Simulation summary

Crystal	Symmetry	Case	Theory	Remark	Result	lab value
NiAuSn6	C2/m	(100) surface, 9.4 Å film	optPBE-vdW	-	work function φ 4.3 eV	-
Au₇Al₃	#186	indium incorporated on the aluminum sublattice, 1 in 12	DFT (r2SCAN)	-	lattice parameter along the a axis 8.299 angstrom; c 5.921 angstrom; ⟨d⟩ from the doped site to its 8 NNs 2.832 angstrom; relative change in mean atomic volume 0.916 %	-
AgInTe₂	#122	cadmium incorporated on the silver sublattice, 1 in 8	DFT (r2SCAN)	-	lattice parameter along the a axis 6.540 angstrom; c 12.95 angstrom; ⟨d⟩ from the doped site to its 4 NNs 2.858 angstrom; relative change in mean atomic volume 1.625 %	-
VTlF₂(112̄0) surface	#166	4.9 Å film	CHGNet 0.3.0 (machine-learned potential)	-	surface energy per unit area 0.5 J m⁻²	-
Ag₂Ga₂SSe₃	#5	-	DFT (LDA)	-	conduction-band effective mass 0.06 m_0	-
tetragonal spinel ZnV₂O₄	-	-	DFT-PBEsol	-	lattice parameter along the a axis 5.839 angstrom; c 8.379 angstrom	a = 5.953, c = 8.374 Å (1.8 K, neutron powder diffraction)
OsTlOCl₄	#12	-	r²SCAN+rVV10	-	DOS within ~0.2 eV of EF 0.407 states/eV per atom	-
fergusonite YVO₄	-	niobium incorporated on the yttrium sublattice, 1 in 4	GAM	doubtful: it includes the strain energy of another functional's geometry	substitution energy 4.9 eV	-
Mg₂Ir₅ZnB₂	#127	palladium incorporated on the iridium sublattice (14-fold site), 1 in 20	DFT (r2SCAN)	-	DOS within ~0.4 eV of EF 0.315 states/eV per atom	-
HgGaTeI	#156	free-standing 2D crystal, 1 layer	HSE06+D3	-	computed energy band gap 2.4 eV	-
Ga6P5Sb	Cm	-	TM	-	computed largest energy gap near the Fermi level 0.530 eV; computed E_LUMO − E_HOMO 0.530 eV	-
Lu2HfIn5	Cmmm	-	DFT-PBEsol	-	atomic volume 23 Å^3/atom	-